DFT results

C14 Laves phase TiFe2 in P63/mmc, -2.4% biaxial strain in the (0001) plane by GGA-PBEsol => net magnetization 0.2 μ_B/atom
MgZn3S4 in Pm-3m, #221 by GGA-PBE (remark: doubtful) => DOS within ~0.2 eV of E_F 0.073 states/eV per atom
TaCr2 in P63/mmc, at 10 GPa by GGA-PBEsol (remark: without LO-TO splitting) => ω_max(Γ) 423 cm-1
TiGeO4 in Pmmm, #47 by WC => effective mass of electrons 0.46 m0
CoNi3 in R-3m, #166, -1% uniaxial strain parallel to [0001] by PET-OMat-S (machine-learned potential) => energy difference ΔE with respect to the unstrained lattice 1.135 meV atom⁻¹, stress along the uniaxial loading direction (positive for tension) -3.413 GPa
B27 FeB by GGA-PBE => V/N 8 Å3/atom; vs expt.: volume 8.23 Å³/atom (300 K, diffraction)
Na4AgCl5 in Immm by PW91 (remark: doubtful) => directional harmonic mean hole mass ⟨1/m_h*⟩⁻¹ 1.566 m0
WSTe in R3m, #160, at p = 2 GPa by PBE+D3(BJ) => calculated band gap 0.4 eV
CdMgSTe in R3m, #160 by HSE06@PBE => calculated lowest direct band-gap energy E_dir 1.439 eV
TiNb4VN6 in Pmm2, at 8 GPa by r²SCAN => longest center-to-vertex distance in the V coordination polyhedron 2.164 Å, (V − V_0)/V_0 -2.385 %
ScGaO3 in Pm-3m by GGA-PBEsol => wavenumber of the lowest-lying optical phonon at the Brillouin zone centre (negative if imaginary) -260.4 cm-1
In2GaAlN4 in P3m1, #156, (11-20) plane strained biaxially by +1.5%, remaining dimensions unchanged by GFN1-xTB (tight binding) => energy difference ΔE with respect to the unstrained lattice 4.033 meV atom⁻¹, mean biaxial stress (tension positive) 2.800 GPa
CdAl2Te4 in Fd-3m, #227 by GGA-PBE => density 5.337 g/cm^3, mean nearest-neighbour distance 2.832 Å, unit cell dimension a 11.90 Å, average nearest-neighbor distance at the 4-coordinate Te site 2.833 Å; vs expt.: CdAl2Te4 (defect chalcopyrite or defect stannite): density 5.1 g/cm³ (298 K)
MnCoPd3Cu3 in P-4m2, #115 by GGA-PBE (remark: doubtful) => DOS within ~0.2 eV of E_F 0.667 states/eV per atom, spin polarization ratio near the Fermi energy -53.00 %
InGaAlN3 in P3m1, #156 by GGA-PBE (remark: without LO-TO splitting) => ω_max(Γ) 739 cm-1
ScIn2GaO6 in P-6m2, at 8 GPa by r²SCAN => calculated lowest direct band-gap energy E_dir 2.679 eV